DFT results

PBEsol gives ScTaMnCo intermetallic (P4mm) (remark: without LO-TO splitting) a highest Γ-point phonon frequency of 288 1/cm.
PBE+D3(BJ) gives a sheet of AgAlCl4 (C2/m) (1 layer) an ionisation energy of 6.36 eV.
PBE gives lithium manganese arsenate (LiMnAsO4) (I-4) a net spin moment of 0.71 Bohr magnetons per atom.
PET-MAD-S 1.6 (machine-learned potential) gives hafnium tungsten titanium oxide (HfW2TiO8) (Cmmm) a cell volume per atom of 11.3 A^3/atom.
PET-OMat-S (machine-learned potential) predicts that γ-CuTi-type TiAg has a formation energy per atom of -0.06 eV/atom. Measurements on TiAg (P4/nmm) find a formation enthalpy of -3.199 kJ/mol (powder, direct synthesis calorimetry).
r2SCAN+rVV10 predicts that a (11-20)-oriented surface of cadmium mercury zinc sulfide (Cd2HgZn2S5) (R3m) (4.0 Å film) has an electron affinity (EA) of 3.75 eV.
r2SCAN gives magnesium at the sodium position in nitratine (nitrate of soda) (R-3c) (1 in 8) an energy of substitution of -0.06 eV.
PBEsol gives InGaNAs (R3m) (remark: doubtful) a D(E) averaged from about 0.4 eV below to about 0.4 eV above E_F of 0.086 states/eV per atom.
GFN1-xTB (tight binding) predicts that SnGeSi14 (Amm2) has a G_VRH of 43.19 GPa, a modulus of elasticity (Hill average) of 110.2 GPa, a largest normal-mode wavenumber at the simulation cell's Brillouin-zone center of 464.9 1/cm and an excess enthalpy over a mechanical mixture of Pmm2 GeSi7 and Pmm2 SnSi7 of -15.76 meV per atom.
PBE+D3(BJ) predicts that In substituting for Hf in HfZrS2Se2 (P3m1) (under +2.4% of biaxial strain in the (0001) plane, 25% In) (remark: doubtful) has a total spin moment per cell of 0.311 μB and a largest atomic spin magnetic moment of 0.051 μB.
HSE06@PBE gives In3GaSe3S (P3m1) a computed widest DOS gap near the Fermi level E_F of 1.038 eV and a computed energy gap between occupied and unoccupied states of 1.038 eV.
PBEsol predicts that a neutral arsenic antisite on the phosphorus site (site 3 of 5) in a sheet of Ge5SiAsP5 (36-atom cell, from the pure elements) (remark: doubtful: it includes the strain energy of another functional's geometry) has an energy of formation of -0.05 eV.
r2SCAN predicts that a sheet of WSTe (remark: doubtful) has an electron affinity (EA) of 4.57 eV.
HSEsol predicts that a sheet of cadmium nickel chloride (CdNiCl4) (C2/m) (1 layer) has a computed E_gap of 4.25 eV.
LDA gives a (11-20)-oriented surface of NiAs-type palladium monoantimonide (6.1 Å film) an E_vac − E_F of 4.85 eV.
WC gives a sheet of V2Cl3Br3 a largest atomic spin magnetic moment of 1.958 μB.
PBE predicts that the (10-10) surface of InGaBiI (P63mc) (4.4 Å film) has a ⟨d_NN⟩ of 2.866 Å, a slab thickness between the outermost nuclei of 3.414 Å and a minimum atomic pair distance r_min of 2.816 Å.
PBE predicts that a (10-11)-oriented surface of lithium hafnium nitride (Li2HfN2) (P-3m1) (7.5 Å film) has an electron affinity (EA) of 2.34 eV.
PBEsol predicts that GeSi2C2Sn (I-4m2) has a formation energy per atom of 0.44 eV/atom.
MACE-MPA-0 (machine-learned potential) gives PdAuSn8 intermetallic (C222) a cell volume per atom of 25.4 A^3/atom.
PBEsol predicts that a sheet of tungsten(IV) sulfide (WS2) has an ionisation energy of 5.80 eV.
HSE06@PBE predicts that a (110)-oriented surface of monoclinic GaAlO3 (11.6 Å film) has an ionisation energy of 7.24 eV.
PBEsol gives the (100) surface of Sr2HfRuO6 (I4/m) (8.4 Å film) an E_vac − E_F of 4.29 eV.
HSE06@PBE gives a sheet of W2MoS4Se2 (Cm) (1 layer) an ionisation energy of 5.70 eV.
PBEsol predicts that Hf2Zr2CN2 (R3m) has a unit-cell edge length a of 3.217 Å and a cell parameter along the c axis of 31.75 Å.
LDA predicts that a (101)-oriented surface of cobalt distannide (CoSn2) (I4/mcm) (4.1 Å film) (remark: doubtful: it includes the strain energy of another functional's geometry) has a surface energy σ of 1.08 J m⁻².
LDA gives a sheet of 1T-Nb2CS2 (P-3m1) (3 layers) an E_vac − E_F of 5.83 eV.
LDA gives Au3In intermetallic (Pmmn) a unit-cell edge length a of 4.678 Å, a b-axis length of 5.870 Å, a cell parameter along the c axis of 5.115 Å, a calculated density of 16.69 g/cm³, a ⟨d_NN⟩ of 2.884 Å and a minimum atomic pair distance r_min of 2.881 Å. In the lab, it shows a = 4.746, b = 5.864, c = 5.168 Å (diffraction, on the paper's own axes).
r2SCAN+rVV10 predicts that paraguanajuatite (bismuth triselenide) (remark: doubtful: it includes the strain energy of another functional's geometry) has a formation energy per atom of -0.43 eV/atom. Measurements on Bi2Se3 (R-3m) find a formation enthalpy of -139.95 kJ/mol, or -0.2901 eV/atom.
PBE gives antimony at the silicon position in AlTaCSi (R3m) (1 in 7) a unit-cell edge length a of 3.070 Å, a cell parameter along the c axis of 20.03 Å, an average distance from the impurity site to the 12 nearest atoms of 3.008 Å and a lattice volume change on a per-atom basis of 2.272 %.
revTPSS predicts that HfZrTi6O16 (P1) has an electron effective mass of 0.73 m_e.
PBE predicts that the (001) surface of GeSnO4 (P21/c) (10.3 Å film) has an ionisation energy of 7.20 eV.